Calculations on monoclinic Pb2ZrSnSe6 [Cm] (+2.25% shear strain between [100] and [010]) with PBEsol yield a harmonic mean of the directional hole effective masses of 0.814 m_e, an energy difference ΔE with respect to the unstrained lattice of 0.525 meV/atom and a τ of 0.239 GPa. With PET-OMat-S (machine-learned potential), we obtain for rhombohedral PbCdSTe [R3m] an elastic stiffness coefficient c44 of 14.61 GPa. Calculations on tetragonal PbSrTi2O6 [P4mm] (on the lattice of BaSrTi2O6) with WC yield a calculated minimum vertical band gap of 2.337 eV. Calculations on trigonal CdHgBiCl [P3m1] (at 0.5 GPa) with optB86b-vdW yield a D(E) averaged from about 0.2 eV below to about 0.2 eV above EF of 0.271 states/eV per atom. With LDA, we obtain for rhombohedral KBiO2 [R-3m] a lowest zone-center optical phonon frequency (negative if imaginary) of -33.24 cm-1. Calculations on tetragonal MnFe4Pd2Ni3 [P4mm] (+0.75% uniaxial strain along [100]) with PET-OMat-S (machine-learned potential) yield a volume of 12.4 Å3/atom. Calculations on monoclinic Mg2CdZn3O6 [Cm] with r²SCAN+D3(BJ) yield a mean electronic dielectric constant ε∞ of 3.878 and a zero-frequency electronic refractive index (directional average) of 1.969. With PET-MAD-S 1.6 (machine-learned potential), we obtain for triclinic In2Ga5As7 [P1] a Debye characteristic temperature from elastic data of 293.9 K. With PET-MAD-S 1.6+D3(BJ) (machine-learned potential), we obtain for In2GaAl3N6 [Cm] (+2.4% uniaxial strain along [100]) a volume of 12.2 Å3/atom. With PBE, we obtain for tetragonal CdZnS2 [P-4m2] (+2% uniaxial strain along [110]) an average electron effective mass of 0.14 m_e. With WC, we obtain for trigonal HfMoCN [P3m1] (-3.6% biaxial strain in the (0001) plane) a D(E) averaged from about 0.2 eV below to about 0.2 eV above EF of 0.785 states/eV per atom and an average electron speed at the Fermi level of 2.972 10⁵ m/s. With r²SCAN+rVV10, we obtain for hexagonal CrB2 [P63/mmc] (on the lattice of WB2) an elastic stiffness coefficient c33 of 326.9 GPa, an elastic stiffness coefficient c44 of 132.2 GPa, a Poisson's ratio from the Hill-averaged bulk and shear moduli of 0.086, a polycrystalline P-wave velocity of 8.851 km s⁻¹, a polycrystalline transverse sound velocity of 5.958 km s⁻¹ and a Debye characteristic temperature from elastic data of 927.9 K. In the lab, unstrained CrB2 (P6/mmm) shows a Poisson's ratio of 0.207 (300 K, Hill average of measured elastic constants) and a Debye temperature of 570 K (calorimetric, low temperature, acoustic modes only convention, low-temperature heat capacity). With PBE, we obtain for orthorhombic HfVSi2 [Cmmm] (on the lattice of TiVSi2) a calculated band gap Eg of 0.00 eV. With MACE-MPA-0 (machine-learned potential), we obtain for rhombohedral ScGaAl2O6 [R3] (+0.5% uniaxial strain along [0001]) a volume of 9.7 Å3/atom. Calculations on hexagonal AlCu [P-6m2] with r²SCAN yield a D(E) averaged from about 0.2 eV below to about 0.2 eV above EF of 0.216 states/eV per atom and an average electron speed at the Fermi level of 8.755 10⁵ m/s. Calculations on monoclinic Ga3PAs2 [Cc] with GW (G₀W₀@PBE) yield a calculated minimum vertical band gap of 1.714 eV.